- MnRh6Cd4In [Amm2]: PET-OMat-S (machine-learned potential) volume per atom 16.4 Å³ per atom
- Al2Zn4AgCuSe8 [Cm]: PET-OMat-S+D3(BJ) (machine-learned potential) volume per atom 22.8 Å³ per atom
- ordered CuAl0.75Ga0.25Se0.5Te1.5 [P1]: DFT-PBEsol volume per atom 25.5 Å³ per atom
- ordered Ga0.5Al0.5P [R-3m]: SG4 volume per atom 20.4 Å³ per atom
- LaPd2Ga [R-3m]: DFT-r2SCAN volume per atom 20.7 Å³ per atom
- Al4CuPdSc2 [Amm2]: DFT-r2SCAN volume per atom 16.7 Å³ per atom
- Sb2Te3 [C2/m]: rev-vdW-DF2 volume per atom 32.7 Å³ per atom; vs observed: Sb2Te3 (R-3m): volume 31.97 Å³/atom (302 K, diffraction)
- FeTi3 [Pm-3n]: EAM (force field) volume per atom 16.3 Å³ per atom